DFT results

GLLB-SC run on fergusonite YNbO4 (C2/c), +3.38% shear strain between [100] and [010] finished: computed energy gap = 6.34 eV; vs expt.: unstrained YNbO4 (monoclinic fergusonite, C2/c): band gap = 4.56 eV (powder, 300 K, diffuse reflectance)